Computed values

Crystal	Symmetry	Theory	Result	lab value
barium calcium zirconium oxide BaCaZr2O6	Imm2, no. 44	r2SCAN	refractive indices for light polarised (along a) 2.096; refractive indices for light polarised (along b) 2.096; refractive indices for light polarised (along c) 2.094	-
GeSi7O16	P3121	r2SCAN	refractive indices for light polarised (across c) 1.560; refractive indices for light polarised (along c) 1.569	-
terbium silver selenide TbAgSe2	I41md, no. 109	r2SCAN	refractive indices for light polarised (across c) 2.875; refractive indices for light polarised (along c) 2.723	-
magnesium mercury sulfide Mg2HgS3	Fdd2, no. 43	r2SCAN	refractive indices for light polarised (along a) 2.211; refractive indices for light polarised (along b) 2.198; refractive indices for light polarised (along c) 2.204	-
magnesium mercury zinc selenide MgHgZn2Se4	I-42m, no. 121	r²SCAN and r²SCAN+rVV10	refractive indices for light polarised (across c) 2.544; refractive indices for light polarised (along c) 2.558	-
niobium oxide Nb2O5	P212121, no. 19	r2SCAN	refractive indices for light polarised (along a) 2.163; refractive indices for light polarised (along b) 2.051; refractive indices for light polarised (along c) 2.182	Nb2O5 (B, C2/c): refractive index 2.64 (at 632.8 nm)
chromium oxide CrO3	Ama2, no. 40	r2SCAN	refractive indices for light polarised (along a) 2.277; refractive indices for light polarised (along b) 1.897; refractive indices for light polarised (along c) 1.826	CrO3 (Ama2): refractive index 1.874 (film, at 564 nm)
InSe3	P1	r²SCAN and r²SCAN+rVV10	refractive indices for light polarised (at θ = 83° from z and φ = −29° from x) 2.655; refractive indices for light polarised (at θ = 77° from z and φ = −121° from x) 2.785; refractive indices for light polarised (at θ = 15° from z and φ = 89° from x) 3.080	-
BaSrZrS4	I4mm	r2SCAN	refractive indices for light polarised (across c) 2.582; refractive indices for light polarised (along c) 2.455	-
MgGaAlTe2Se2	P1, no. 1	r²SCAN and r²SCAN+rVV10	refractive indices for light polarised (at θ = 82° from z and φ = −174° from x) 2.477; refractive indices for light polarised (at θ = 71° from z and φ = 93° from x) 2.496; refractive indices for light polarised (at θ = 20° from z and φ = −62° from x) 2.573	-
ADP (NH6PO4)	I-42d, no. 122	r2SCAN	refractive indices for light polarised (across c) 1.546; refractive indices for light polarised (along c) 1.475	refractive index 1.5246 (tetragonal, single crystal, at 577.9 nm, in the basal plane, 298 K), refractive index 1.4808 (at 546 nm, along c, 293 K)
GaPOS3	P1, no. 1	r2SCAN	refractive indices for light polarised (at θ = 52° from z and φ = 171° from x) 1.941; refractive indices for light polarised (at θ = 71° from z and φ = 65° from x) 2.140; refractive indices for light polarised (at θ = 44° from z and φ = −45° from x) 2.211	-
YAgTe2	P-421m	r2SCAN	refractive indices for light polarised (across c) 3.167; refractive indices for light polarised (along c) 3.025	-
C3H4KN7O	P21	r2SCAN	refractive indices for light polarised (at θ = 68° from z and φ = 180° from x) 1.447; refractive indices for light polarised (along b) 1.638; refractive indices for light polarised (at θ = 22° from z and φ = 0° from x) 1.779	-
Al10Si2O19	Pm	r2SCAN	refractive indices for light polarised (at θ = 57° from z and φ = 180° from x) 1.605; refractive indices for light polarised (at θ = 33° from z and φ = 0° from x) 1.621; refractive indices for light polarised (along b) 1.644	-
Ag3VSeS3	R3m, no. 160	r2SCAN	refractive indices for light polarised (across c) 2.405; refractive indices for light polarised (along c) 2.348	-
Ba4SnTe5	I4	r²SCAN and r²SCAN+rVV10	refractive indices for light polarised (across c) 2.588; refractive indices for light polarised (along c) 2.524	-
ordered InSe0.5S0.5	P3m1, no. 156	r²SCAN and r²SCAN+rVV10	refractive indices for light polarised (across c) 2.612; refractive indices for light polarised (along c) 2.356	-
CdCN3H6I3	Cc, no. 9	r2SCAN	refractive indices for light polarised (at θ = 74° from z and φ = 0° from x) 1.785; refractive indices for light polarised (along c) 1.848; refractive indices for light polarised (along b) 1.877	-
sodium tin selenide Na4SnSe4	P-421c, no. 114	r²SCAN and r²SCAN+rVV10	refractive indices for light polarised (across c) 2.115; refractive indices for light polarised (along c) 2.096	-
PbB2O3F2	P31m, no. 157	r2SCAN	refractive indices for light polarised (across c) 1.798; refractive indices for light polarised (along c) 1.805	-
Ba(AsF6)2	P1, no. 1	r²SCAN and r²SCAN+rVV10	refractive indices for light polarised (at θ = 42° from z and φ = −174° from x) 1.423; refractive indices for light polarised (at θ = 48° from z and φ = −6° from x) 1.429; refractive indices for light polarised (at θ = 84° from z and φ = 89° from x) 1.436	-
Ag2SiTe3	Cmc21	r²SCAN and r²SCAN+rVV10	refractive indices for light polarised (along a) 3.122; refractive indices for light polarised (along b) 3.090; refractive indices for light polarised (along c) 3.350	-
MgZnSe2	Pmn21	r2SCAN	refractive indices for light polarised (along a) 2.295; refractive indices for light polarised (along b) 2.266; refractive indices for light polarised (along c) 2.275	-